We ran HSEsol on CsSc(SeO3)2 in Pnma, no. 62 and found that its heat of formation is -1.86 eV per atom.
We ran HSE06+D3 on Cr23C6 in Fm-3m and found that its heat of formation is 0.17 eV per atom. When it is measured, the formation enthalpy is -0.11738 eV/atom (298 K).
We ran RPBE on permingeatite (Cu3SbSe4) and found that its cell parameter a is 5.803 Å and its unit-cell edge length c is 11.554 Å. As measured, Cu3SbSe4 (I-42m) has a = 5.654, c = 11.256 Å (298 K).
We ran DFT-HSE06 on NaCl-type RbBr (remark: without LO-TO splitting) and found that its highest phonon wavenumber at q = 0 (without LO–TO splitting) is 80 cm-1. When RbBr (Fm-3m) is measured, the highest zone-centre phonon is 88 cm⁻¹ (film, far-infrared transmission).
We ran DFT-PBE on γ-Ag2WO4 in Fd-3m and found that its calculated band gap is 1.63 eV. In experiments on it, the band gap is 3.21 eV (powder, diffuse reflectance).
When fluorite CdF2 is calculated with PBE+D3 (remark: of the electrons alone, at long wavelengths), the refractive index (RI) is 1.69 and the linear birefringence is 0.000. As measured, it has a refractive index of 1.56 (C1 (fluorite), at 589 nm).
When KNb3O8 in Cmcm, no. 63 is calculated with HSE06+D3, the calculated E_g (direct) is 4.36 eV.
We ran DFT-HSE06 on FeB-type LaSi and found that its heat of formation is -0.83 eV per atom. Measurements on LaSi (Pnma) find a formation enthalpy of -130 kJ/mol (298 K).
We ran revPBE+D3 on tetragonal LiLuF4 and found that its cell parameter a is 5.171 Å and its unit-cell edge length c is 10.653 Å. As measured, LiLuF4 (I41/a) has a = 5.126, c = 10.53 Å (scheelite, single crystal).
When wolframite InTaO4 in P2/c is calculated with DFT-HSE06, the elastic constant C33 is 320 GPa, the elastic constant C44 is 81.8 GPa and the elastic constant C66 is 74.2 GPa.
When CrBr3 in R-3, no. 148 is calculated with vdW-DF2, the spin contribution to the Cr magnetic moment is 2.84 μB. When it is measured, the ordered moment is 2.83 μB (rhombohedral BiI3 type, for Cr, polarized neutron diffraction).
When γ-TiAl in P4/mmm, no. 123 is calculated with vdW-DF2, the net magnetization is 0.00 Bohr magnetons per atom.
We ran DFT (LDA) on fluorite-type SrCl2 in Fm-3m (remark: without LO-TO splitting) and found that its highest phonon wavenumber at q = 0 (without LO–TO splitting) is 191 cm-1.
When cyanospinel K2Cd(CN)4 is calculated with r2SCAN+D4, the cell parameter a is 12.822 Å. Experiment gives it a = 12.87 Å (H1_1 (spinel type), diffraction).
We ran r2SCAN0 on Zn2Te3O8 in C2/c, no. 15 and found that its total (electronic + ionic) dielectric constant is 15.3. Experiment gives Zn2Te3O8 (C2/c) a static permittivity of 16.2 (monoclinic, ceramic, microwave).
When L12-ordered Mn3Ir is calculated with B3LYP, the net magnetization is 1.02 Bohr magnetons per atom.
When cubic Laves phase GdFe2 is calculated with r2SCAN+D3, the volume per atom is 16.5 A^3/atom.
When Na2Ga2GeS6 in Fdd2, no. 43 (on the r2SCAN structure) is calculated with G0W0@r2SCAN, the calculated E_g (direct) is 4.54 eV. Experimentally, it has a band gap of 3.29 eV (orthorhombic).
When ZB InAs is calculated with DFT-PBE, the calculated band gap is 0.00 eV. In the lab, InAs (F-43m) shows a band gap of 0.36 eV (zincblende, 300 K, direct).
When Sn2P2Se6 in P21/c is calculated with HSE06+D3, the calculated E_g (direct) is 1.72 eV. As measured, it has a band gap of 1.73 eV (single crystal).
We ran DFT-PBE on Ir2S3 in Pbcn, no. 60 and found that its cell parameter a is 8.531 Å.
We ran DD-RSH-CAM on α-Mg2SiO4 (on the r2SCAN structure) and found that its calculated band gap is 9.11 eV. When it is measured, the band gap is 8.8 eV (forsterite, olivine, approximate).
When hetaerolite (ZnMn2O4) is calculated with DFT-r2SCAN, the cohesive energy E_coh is 4.75 eV per atom.
When chalcopyrite CuGaTe2 in I-42d, no. 122 is calculated with r2SCAN+rVV10, the volume per atom is 26.9 A^3/atom.